{"formula": "V3ZrO9", "sg": "#9", "xc": "r2SCAN+U", "theoretical density [g cm⁻³]": 2.92, "energy above the convex hull of competing phases [meV/atom]": 50}
{"formula": "Nb2BS MAX phase", "xc": "r2SCAN meta-GGA", "electrical resistivity of a square nanowire 8 nm wide at 300 K (r2SCAN, with any SOC correction) [μΩ-cm]": 30.6, "electron Drude lifetime τ_D at T = 300 K from r2SCAN, with spin–orbit correction if any [fs]": 10.5, "Ziman resistivity ρ_e-ph at T = 77 K (r²SCAN plus SOC correction, if any) [μΩ-cm]": 2.07, "bare plasma frequency from the r2SCAN functional, after any correction for spin-orbit effects [eV]": 4.95, "temperature coefficient of the phonon-limited resistivity at 300 K (r2SCAN, with any spin-orbit correction) [% per K]": 0.401, "resistivity anisotropy ρ_max/ρ_min (r2SCAN, with any spin-orbit correction)": 1.43}
{"formula": "TiBi2O5", "sg": "#36", "xc": "PBE0", "electronic dielectric constant": 4.61, "frequency of the lowest Γ-point optical mode [cm-1]": 52, "highest Γ-point phonon frequency including LO–TO splitting [cm-1]": 919}
{"formula": "211 MAX phase AlCr2C", "case": "wavelength: 633, thickness: 10", "xc": "GGA-PBEsol", "CIELAB b*": -1, "C*_ab": 5, "solar absorptance of a flat surface [%]": 48, "visible light transmittance of a film 10 nm thick [%]": 24, "energy width of the hyperbolic regime [eV]": 0.00, "reflectivity difference ΔR between polarisations at λ = 633 nm [points]": 15}
{"formula": "BeCdTe2", "sg": "#122", "case": "temperature: 300", "xc": "Boltzmann equation in PBEsol", "average lattice thermal conductivity at 300 K from the Boltzmann transport equation (PBEsol) [W/m-K]": 6.81, "PBEsol Boltzmann-transport lattice thermal conductivity κ_l along the lowest-κ direction at 300 K [W/m-K]": 6.06, "PBEsol-BTE phonon thermal conductivity anisotropy factor (maximum/minimum) at T = 300 K": 1.19, "mean relative phonon linewidth at 300 K (BTE, PBEsol) [%]": 0.77, "interband tunnelling share of κ_lat at 300 K (Boltzmann equation, PBEsol functional) [%]": 1.33}
{"formula": "Nb2HfC3", "sg": "#164", "xc": "r2SCAN meta-GGA", "√⟨v_F²⟩ [10⁵ m/s]": 7.16, "ω_p (E ∥ a) [eV]": 5.68, "unscreened plasma frequency along b [eV]": 5.68, "ω_p,c [eV]": 4.85}
{"formula": "Ga4CdSb4Se", "sg": "#160", "xc": "HSE06 hybrid DFT", "computed minimum direct band gap [eV]": 0.71, "computed E_g^SOC [eV]": 0.47}
{"formula": "Mn3Tl2Te6(1 0 -1) surface", "sg": "#12", "xc": "r2SCAN meta-GGA", "work function Φ [eV]": 4.84}
{"formula": "wolframite-type MgWO4", "sg": "P2/c", "xc": "Boltzmann equation in the hybrid HSE06", "off-diagonal share of the phonon thermal conductivity at 300 K calculated with HSE06 [%]": 5.49, "max/min LTC anisotropy at 300 K (DFT-HSE06 + BTE)": 2.02, "κ_L along the lowest-κ direction at 300 K (HSE06, BTE) [W/m-K]": 4.45, "mean phonon Γ/ω (HSE06, 300 K) [%]": 1.8, "orientationally averaged κ_ph at T = 300 K from the BTE with HSE06 force constants [W/m-K]": 6.48}
{"formula": "Al5Co", "sg": "#140", "xc": "r2SCAN meta-GGA", "ΔE_f [eV atom⁻¹]": -0.23}
{"formula": "Y8P3S4", "sg": "#166", "xc": "r2SCAN meta-GGA", "shear elastic modulus [GPa]": 57, "Young modulus [GPa]": 139}
{"formula": "CaSO4", "sg": "#180", "xc": "HSE06 hybrid DFT", "computed bandgap [eV]": 7.60}
{"formula": "Sn4PdNi(1 1 2) surface", "sg": "#123", "case": "non-spin-polarized", "xc": "r2SCAN meta-GGA", "work function Φ [eV]": 4.47}
{"formula": "CsPN2", "sg": "#15", "xc": "r2SCAN meta-GGA", "shear elastic modulus [GPa]": 19, "Young modulus [GPa]": 49}
{"formula": "Au3RbSe2", "sg": "#164", "xc": "r2SCAN+rVV10", "cell volume per atom [Å³/atom]": 28.0, "lab value": "volume = 28.17 Å³/atom (diffraction)"}
{"formula": "K2NiF4-type VSr2O4", "case": "element: V", "xc": "PBEsol+U+V", "average Hubbard interaction ⟨U⟩ by the linear-response (LR) method [eV]": 6.61, "mean linear-response V (metal–ligand) [eV]": 1.51, "PBEsol+U+V d-orbital weight at the VBM [%]": 31}